Task: estimate the rigid-ion Morse (force field) result for tetragonal ZrAl2CaO6 [No. 121] (under 5 GPa).
Answer: average volume per atom 9.7 Å3/atom

Task: estimate the PET-OMat-S (machine-learned potential) result for high quartz (SiO2).
Answer: average volume per atom 14.0 Å3/atom
Experiment gives it a volume of 13.23 Å³/atom (diffraction).

Task: estimate the PBE+D3(BJ) result for demicheleite-(Br) (BiSBr) [Pnma] (+1.2% uniaxial strain along [010]).
Answer: average volume per atom 26.9 Å3/atom
Measurements on unstrained BiSBr (Pnma) find a volume of 26.00 Å³/atom (diffraction).

Task: estimate the MACE-MPA-0 (machine-learned potential) result for tetragonal WNiCa2O6 [No. 87].
Answer: average volume per atom 12.1 Å3/atom
As measured, WNiCa2O6 (P21/c) has a volume of 11.50 Å³/atom (diffraction).

Task: estimate the GGA-PBEsol result for monoclinic PdCoSi2 [No. 4].
Answer: average volume per atom 12.2 Å3/atom

Task: estimate the r²SCAN+D3(BJ) result for In2GaSe2S2 [P3m1].
Answer: average volume per atom 25.5 Å3/atom

Q: What does GGA-PBEsol give for CdHgZnSe3 [Imm2]?
A: The average volume per atom is 26.4 Å3/atom.

Q: What does GGA-PBE give for cubic NbAg3Se4 [No. 215]?
A: The average volume per atom is 30.6 Å3/atom.

Task: estimate the PET-OMat-S (machine-learned potential) result for Ta2NbCN2 [Cm] (Cm order with 56% unlike pairs).
Answer: average volume per atom 11.8 Å3/atom

Task: estimate the GGA-PBEsol result for hexagonal In3Au [No. 194].
Answer: average volume per atom 26.0 Å3/atom

Q: What does revTPSS give for KTiSn2O6 [Amm2]?
A: The average volume per atom is 19.9 Å3/atom.

Q: What does PBEsol+D3 give for trigonal ordered In0.75Ga0.25Se0.75S0.25 [No. 156] (under 4 GPa)?
A: The average volume per atom is 24.4 Å3/atom.

Q: What does SevenNet-0 (machine-learned potential) give for hexagonal PbTi3 [No. 194] (+1.2% biaxial strain parallel to (0001))?
A: The average volume per atom is 19.0 Å3/atom.

Q: What does GGA-PBEsol give for tetragonal TiLaKO4 [No. 107]?
A: The average volume per atom is 13.4 Å3/atom.
Experimentally, TiLaKO4 (P4/nmm) has a volume of 14.20 Å³/atom (298 K, diffraction).

Q: What does GGA-PBEsol give for tetragonal Hg3S2Se [No. 119]?
A: The average volume per atom is 26.7 Å3/atom.

Q: What does GGA-PBE give for rhombohedral AlBiSc2O6 [No. 146]?
A: The average volume per atom is 11.8 Å3/atom.